Computed values

NaCl-type ThS by LAK => lattice constant a 5.791 Å [experimental value: a = 5.685 Å (X-ray diffraction)]
NdB6 in Pm-3m, #221 by DFT-r2SCAN => lattice constant a 4.129 Å [experimental value: a = 4.11 Å (CaB6 type (D21))]
bcc V by vdW-DF-cx => elastic constant C33 284 GPa, elastic constant C44 17.6 GPa, elastic constant C66 17.6 GPa [experimental value: C44 43.1 GPa (bcc, single crystal)]
Cs2HgSe2 in Pbam, #55 by PBE+D3 => formation energy -0.88 eV per atom
CaB3O3(OH)5·4H2O in P2_1/c, #14 by r2SCAN+D3 => lattice constant a 8.263 Å, lattice constant b 11.927 Å, lattice constant c 10.512 Å, cell angle β 114.36 degrees
rock-salt SrS by DFT-HSE06 (remark: of the electrons alone, at long wavelengths) => refractive index 2.05, birefringence 0.000 [experimental value: refractive index 2.107 (B1, at 589 nm)]
CaZn2 in Imma, #74 by LAK => elastic constant C33 67.8 GPa, elastic constant C44 24.0 GPa, elastic constant C66 16.8 GPa
Re3B in Cmcm, #63 by r2SCAN+D4 => lattice constant a 2.892 Å, lattice constant b 9.324 Å, lattice constant c 7.265 Å [experimental value: a = 2.89, b = 9.313, c = 7.258 Å (diffraction, on the paper's own axes)]
Nowotny–Juza LiCdP by PBE+D3 => formation energy -0.49 eV per atom
Cs2In2(Te4O10)(TeO3)2 in P-1 by DFT-PBE => lattice constant a 5.888 Å, lattice constant b 8.045 Å, lattice constant c 11.433 Å, cell angle α 78.85 degrees, cell angle β 89.67 degrees, cell angle γ 71.50 degrees
tetragonal CsAuI3 perovskite in I4/mmm, #139 by revTPSS => formation energy -0.71 eV per atom
Mg2GeSe4 in Pnma, #62 by vdW-DF2 => lattice constant a 13.894 Å, lattice constant b 8.073 Å, lattice constant c 6.537 Å
rock-salt AgCl in Fm-3m, on the r2SCAN structure by r2SCAN with independent particles and HSE06's gap, at long wavelengths => refractive index 2.07, birefringence 0.000 [experimental value: refractive index 2.0224 (cubic, at 1000 nm)]
GdB6 in Pm-3m, #221 by r2SCAN+D4 => elastic constant C33 498 GPa, elastic constant C44 56.2 GPa, elastic constant C66 56.2 GPa [experimental value: C44 42 GPa (single crystal, 200 K, ultrasonic)]
CaMg2Bi2 in P-3m1 by vdW-DF3-opt2 => formation energy -0.60 eV per atom
chalcopyrite ZnSnP2 in I-42d by optB88-vdW => bulk modulus 65 GPa [experimental value: bulk modulus 69.4 GPa (chalcopyrite, 298 K)]
CaC2 in I4/mmm, #139 by OFR2 => formation energy -0.10 eV per atom [experimental value: formation enthalpy -59.8 kJ/mol, or -0.2066 eV/atom (298 K)]
cubic Mg2Ge by LAK => bulk modulus 55 GPa [experimental value: bulk modulus 54.6 GPa (single crystal, from measured single-crystal elastic constants)]
Li2GeO3 in Cmc21 by revPBE+D3 => elastic constant C33 134 GPa, elastic constant C44 50.8 GPa, elastic constant C66 35.4 GPa
chernovite-(Y) (YAsO4) by DFT-HSE06 => computed least direct gap 6.19 eV
diaspore (AlO(OH)) in Pnma by BEEF-vdW => lattice constant a 9.548 Å, lattice constant b 2.880 Å, lattice constant c 4.482 Å [experimental value: a = 9.425 Å (Pbnm b is Pnma a, on the paper's own axes)]
CdSiP2 in I-42d by r2SCANh => computed least direct gap 2.07 eV [experimental value: smallest direct gap 2.75 eV (chalcopyrite, 300 K, A, B, C transitions unresolved, electroreflectance)]
EuCd2P2 in P-3m1 by r2SCAN+D3 => spin moment of Eu 6.82 μB
Li2In2GeSe6 in Cc, #9 by rev-vdW-DF2 => lattice constant a 12.797 Å, lattice constant b 7.466 Å, lattice constant c 12.763 Å, cell angle β 110.22 degrees [experimental value: a = 12.723, b = 7.453, c = 12.67 Å (single crystal, 296 K, single-crystal diffraction, on the paper's own axes)]